[r²SCAN] trigonal RbAg₃Se₂ (space group P3̄m1), substitutional Cl on the Se site, 1 in every 12 substituted: theoretical widest gap near the Fermi level = 0.883 eV, theoretical gap between filled and empty levels = 0.366 eV
[HSE06] trigonal GeBi₄Te₇ (space group P3̄m1), substitutional Sb on the Bi site (site 2 of 2), 1 in every 12 substituted: theoretical widest gap near the Fermi level = 0.866 eV, theoretical gap between filled and empty levels = 0.866 eV [measured: undoped GeBi4Te7 (P-3m1): band gap = 0.21 eV (powder, temperature dependence of resistivity in the intrinsic region)]
[HSE06] wurtz-stannite MgCu₂SiS₄, substitutional Ga on the Mg site, 1 in every 4 substituted (remark: doubtful): theoretical widest gap near the Fermi level = 1.054 eV [measured: undoped MgCu2SiS4 (Pmn21): band gap = 3.2 eV (powder, UV/Vis/NIR diffuse reflectance)]
[r²SCAN] titanite-type CaAlSiO₄F, substitutional Ni on the Al site, 1 in every 6 substituted: theoretical widest gap near the Fermi level = 3.156 eV, theoretical gap between filled and empty levels = 0.406 eV